DFT results

orthorhombic scandium oxyorthosilicate in Pnma by MACE-MPA-0 (machine-learned potential) → lowest optical phonon at the zone centre (negative if imaginary) 89.92 cm⁻¹
tetragonal MoPt4 in I4/m, biaxial ε_∥ = -1.2%, (001) plane by r2SCAN → density of states within about 0.2 eV of the Fermi level 0.879 states/eV per atom, energy relative to the unstrained cell 5.440 meV/atom, mean in-plane stress, positive in tension -4.816 GPa
tetragonal copper(I) vanadate in I-42m by HSE06 → theoretical band gap 1.8 eV; vs experiment: optical gap 1.17 eV (roughly, at an unstated temperature, by diffuse reflectance, on a powder)
tetragonal Ti2MnIr2PdAl2 in P-4m2, biaxial ε_∥ = +2.4%, (001) plane by r2SCAN → lattice constant a 4.350 Å, lattice constant c 6.001 Å, density 10.17 g/cm³, mean distance to the nearest neighbour 2.621 Å, shortest distance from Al to its first shell of neighbours 2.627 Å, longest distance from Al to its first shell of neighbours 3.103 Å